Within PBE, KNaMgTe2 (#57) is found to have a mean atomic volume of 35.3 Å3/atom.

Within rev-vdW-DF2, pyrite-type MgTe2 (#205) is found to have a mean atomic volume of 29.4 Å3/atom. As measured, it has a volume of 28.89 Å³/atom (diffraction).

marcasite-type MnSb2 (#58) (no spin) was studied in r2SCAN, where its mean atomic volume equals 20.6 Å3/atom.

Within r2SCAN, GdIr3 (#194) is found to have a mean atomic volume of 17.7 Å3/atom.

Within r2SCAN+U+rVV10, V2O3(OH) (#6) is found to have a mean atomic volume of 9.0 Å3/atom.

Within r2SCAN+rVV10, CsNa2Bi (#225) is found to have a mean atomic volume of 33.4 Å3/atom.

Within r2SCAN+U, ZnFeO3 (#146) is found to have a mean atomic volume of 9.8 Å3/atom.

Within r2SCAN+rVV10, Cs2LiSbS4 (I-42m) is found to have a mean atomic volume of 29.7 Å3/atom.

Within r2SCAN, Li2CaCo2N2 (#65) is found to have a mean atomic volume of 12.6 Å3/atom.

Within r2SCAN, K2Ag(CN)2 (#2) is found to have a mean atomic volume of 28.6 Å3/atom.

Within r2SCAN, CaPt6B4 (#164) is found to have a mean atomic volume of 15.5 Å3/atom.

La2ScAlO6 (#148) was studied in r2SCAN, where its mean atomic volume equals 12.1 Å3/atom.

ReSbO6 (#148) was studied in r2SCAN, where its mean atomic volume equals 12.2 Å3/atom.

Within r2SCAN, HoMnC2 (#38) is found to have a mean atomic volume of 12.5 Å3/atom.

Within r2SCAN, V2BeB6 (P6/mmm) is found to have a mean atomic volume of 7.6 Å3/atom.

Pb3WO6 (#146) was studied in PBE, where its mean atomic volume equals 16.9 Å3/atom.

Cs2Ag2CrSe4 (#72) was studied in r2SCAN+rVV10, where its mean atomic volume equals 28.6 Å3/atom.

K5NaS3 (I-4m2) was studied in HSEsol, where its mean atomic volume equals 31.2 Å3/atom.

CdGeP2 chalcopyrite was studied in HSE06, where its mean atomic volume equals 22.5 Å3/atom. Experiment gives it a volume of 22.15 Å³/atom (diffraction).

Within r2SCAN+rVV10, YBiV2O8 (#82) is found to have a mean atomic volume of 12.1 Å3/atom.

CsInF3 (#225) was studied in r2SCAN, where its mean atomic volume equals 20.7 Å3/atom.

Within PBE, Li5SbTe (#123) is found to have a mean atomic volume of 20.0 Å3/atom.

Within r2SCAN, Na2TiMoO6 (#146) is found to have a mean atomic volume of 11.3 Å3/atom.

Zr2I3Br (#11) was studied in r2SCAN+rVV10, where its mean atomic volume equals 30.6 Å3/atom.

Ta3W2 (I4/mmm) was studied in PBEsol, where its mean atomic volume equals 16.7 Å3/atom.

Within HSEsol, NaCuAl2Te4 (#82) is found to have a mean atomic volume of 29.9 Å3/atom.

RbMnPO4 (#33) was studied in r2SCAN+U, where its mean atomic volume equals 16.1 Å3/atom.

Within r2SCAN+U, LiYMo3O8 (#156) is found to have a mean atomic volume of 12.3 Å3/atom.

Within r2SCAN, RbLi2YF6 (#31) is found to have a mean atomic volume of 12.3 Å3/atom.

Within r2SCAN, TiOI (#59) is found to have a mean atomic volume of 22.2 Å3/atom.

Within r2SCAN+rVV10, Ba4Sb2S9 (#82) is found to have a mean atomic volume of 32.6 Å3/atom.

Within PBE, Ti2Ta (#164) is found to have a mean atomic volume of 17.5 Å3/atom.